In the lab, undoped LiO (P63/mmc) shows an optical gap of 3.0 eV (powder, 295 K, UV/Vis diffuse reflectance). r2SCAN predicts that the W_Li defect (site 1 of 2) in Föppl-structure LiO (6.25% W doping) has a calculated largest gap near EF of 2.537 eV and a calculated E_LUMO − E_HOMO of 0.000 eV. HSE06 predicts that the C_B defect in Rb2B2Se7 (P-1) (1 out of 8) has a calculated largest gap near EF of 1.172 eV, a calculated E_LUMO − E_HOMO of 1.172 eV and a maximum local spin moment of 0.230 μ_B. Measurements on MgGeO3 (Pbca) find an optical gap of 5.68 eV (polycrystal, 295 K, diffuse reflectance). HSEsol gives clinopyroxene MgGeO3 (C2/c) a calculated largest gap near EF of 4.521 eV and a calculated E_LUMO − E_HOMO of 4.521 eV. r2SCAN gives the Pt_Ag defect in AlZn2AgTe4 (I-42m) (1 out of 4) a calculated largest gap near EF of 1.119 eV and a calculated E_LUMO − E_HOMO of 0.000 eV.